Simulation summary

Q: What does GGA-PBEsol give for In3AlPSb3 (space group P3m1)?
A: The volume is 30.8 Å³/atom.

Experiment gives unstrained OsB2 (Pmmn) a volume of 9.14 Å³/atom (diffraction).
Q: What does AM05 give for RuB2-type OsB2 (+1% equibiaxial strain in (001))?
A: The volume is 9.2 Å³/atom.

Q: What does GGA-PBEsol give for Al1 Fe2 Si1 (space group Fm-3m)?
A: The volume is 10.7 Å³/atom.

Q: What does PET-OMAD-S (machine-learned potential) give for Cd1 Mg1 O6 Zn4 (space group P3m1)?
A: The volume is 12.5 Å³/atom.

Task: estimate the GGA-PBEsol result for Ba2PI (space group P-3m1).
Answer: volume 38.7 Å³/atom

Measurements on Pt2 Ta1 (Cmcm) find a volume of 15.90 Å³/atom (diffraction).
Task: estimate the TM result for Pt2 Ta1 (space group Immm).
Answer: volume 15.6 Å³/atom

Q: What does GGA-PBEsol give for O1 Si1 Ti2 (space group R3m)?
A: The volume is 12.0 Å³/atom.

Experimentally, unstrained PtS (P42/mmc) has a volume of 18.36 Å³/atom (diffraction).
Task: estimate the GFN1-xTB (tight binding) result for cooperite (PtS) (-2.4% equibiaxial strain in (110)) (remark: doubtful: it relaxed to a cell whose proportions differ from the given one's by over 8%).
Answer: volume 18.6 Å³/atom